Computed values

We ran r2SCAN on Pu2RuSi3 (space group Fmmm) and found that its maximum local magnetic moment is 4.75 μB, its net magnetization is 0.00 T, its spin polarization ratio at the Fermi energy (absolute value) is 0.0 % and its energy of the lowest non-ferromagnetic order relative to the ferromagnetic state is -39 meV per magnetic atom.

When potassium monoferrite (KFeO2) (space group Pna21) is calculated with r2SCAN+U, the maximum local magnetic moment is 3.68 μB, the net magnetization is 0.00 T and the energy of the lowest non-ferromagnetic order relative to the ferromagnetic state is -315.3 meV per magnetic atom. In the lab, KFeO2 (Pbca) shows an ordered moment of 3.91 μB (for Fe).